According to HSE06@PBE, Al4GaInN6 (Cm, no. 8) (uniaxial strain ε = -2.25% along [010]) has a theoretical bandgap of 3.54 eV.
According to revPBE+D3(BJ), F4PbSr (P4/nmm, no. 129) has a theoretical bandgap of 4.22 eV.
According to WC, RuTe2 (Pa-3, no. 205) (+3% (001) biaxial strain) (remark: doubtful: the gap is so narrow that the bands may be crossed or inverted) has a theoretical bandgap of 0.10 eV. In the lab, unstrained RuTe2 (Pa-3) shows a band gap of 0.39 eV (single crystal, optical absorption).
At the PBE0@PBE level, Cd2Sn2GeO8 (C2/m) shows a theoretical bandgap of 2.94 eV.
According to r²SCAN, Ge4Si4Ti3Zr (C2, no. 5) has a theoretical bandgap of 0.00 eV.
According to r²SCAN, RuCo2Ni2Si10 (R3m) (+1.2% biaxial strain in the (0001) plane) has a theoretical bandgap of 0.00 eV.
According to LDA, CuGeMg2O4 (Cm, no. 8) (uniaxial strain ε = -1.5% along [001]) has a theoretical bandgap of 0.00 eV.
According to HSE06@PBE, CsF3Pb (I4/mcm, no. 140) has a theoretical bandgap of 4.20 eV.
At the LDA level, HfZrO4 (P-4m2) (+0.5% biaxial strain in the (001) plane) shows a theoretical bandgap of 4.07 eV.
According to GGA-PBEsol, CuLuSn (P63mc, no. 186) (-0.8% (10-10) biaxial strain) has a theoretical bandgap of 0.00 eV.
At the GLLB-SC level, Bi2GeSb2Te7 (P3m1, no. 156) (+1.5% (0001) biaxial strain) shows a theoretical bandgap of 0.46 eV.
According to rSCAN, rutile TiO2 (P42/mnm) (+2% uniaxial strain along [001], other dimensions held) has a theoretical bandgap of 2.15 eV. Measurements on unstrained TiO2 (rutile, P42/mnm) find a band gap of 3.0 eV.
According to rev-vdW-DF2, a 2D slab of SSeSn (in-plane ε_xx = ε_yy = +1.2%) has a theoretical bandgap of 0.95 eV.
According to optB88-vdW, Zr2Ag (I4/mmm) has a theoretical bandgap of 0.00 eV.
According to PBE0@PBE, PbSe2Zn (P3m1, no. 156) (pressurized to 1 GPa) has a theoretical bandgap of 1.76 eV.
At the HSE06@PBE level, BiBr3 (P-31m, no. 162) shows a theoretical bandgap of 3.32 eV.